Compound	Space group	Case	Theory	Remark	Result	experiment
O6PbSrZr2	I-42m	-	HSE03	-	calculated direct gap Eg,dir 4.370 eV	-
AgCuHgI4	P222	ε_biax = +2.4% in the (100) plane	SevenNet-l3i5 (machine-learned potential)	-	mean atomic volume 38.5 Å3/atom	-
GeSi5N8	Pm	-1.5% biaxial strain in the (100) plane	GFN1-xTB (tight binding)	-	mean atomic volume 11.4 Å3/atom	-
CTi	P-6m2	-	GGA-PBE	-	mean atomic volume 10.8 Å3/atom	CTi (Fm-3m): volume = 10.13 Å³/atom (diffraction)
alpha-quartz O2Si	P3_121	-	PBE+D3(BJ)	-	arithmetic mean of the Voigt and Reuss shear moduli 42.50 GPa; VRH Young's modulus 96.48 GPa; elastic modulus C11 86.04 GPa; elastic modulus C12 18.22 GPa; elastic modulus C13 19.40 GPa	shear modulus = 44.1 GPa (single crystal, Hill average of measured single-crystal constants), Young's modulus = 76 GPa (quartz, single crystal, whisker, along whisker axis), C11 = 86.8 GPa (α-quartz, single crystal, 293 K, ultrasonic), C12 = 7 GPa (α quartz, single crystal, constant electric field), C13 = 11.7 GPa (quartz, single crystal)
ordered Bi2S1.5Te1.5	-	ultrathin sheet, biaxially strained in plane by +0.8%	GGA-PBEsol	-	electron affinity χ 5.16 eV	-
FePt	R-3m	-	WC	not the ground state	total magnetic moment per atom 0.00 μB per atom	FePt (P4/mmm): saturation moment per atom = 1.7 μB (magnetization)
NaCl-type AsLa	-	ε_biax = -3.6% in the (001) plane	DFT-LDA	without LO-TO splitting	maximum zone-center phonon frequency (no LO-TO splitting) 176 cm-1	-
AgMo	Cmmm	ε_biax = -2% in the (100) plane	GGA-PBE	-	lowest optical-branch frequency at the BZ center (negative for an imaginary mode) 100.1 cm-1	-
ordered Ge1.5Si1.5N4	P-6	ε_biax = +1% in the (0001) plane	GGA-PBE	-	mean atomic volume 11.8 Å3/atom	-
Cs2YAgCl6	Fm-3m	-2% biaxial strain in the (001) plane	GGA-PBEsol	-	ρ 3.880 g/cm3; avg. NN distance rNN 2.806 Å; shortest Cl–neighbor distance in the first coordination shell 2.582 Å; distance from chlorine to the furthest atom in its first coordination sphere 2.779 Å; strain perpendicular to the (001) plane 2.037 %	-
Pb2TiSnO6	P4/mmm	at 6 GPa	GGA-PBE	-	a 4.012 Å; unit cell dimension c 7.972 Å; ρ 8.761 g/cm3; avg. NN distance rNN 2.133 Å; shortest Pb–neighbor distance in the first coordination shell 2.774 Å; distance from lead to the furthest atom in its first coordination sphere 2.883 Å	-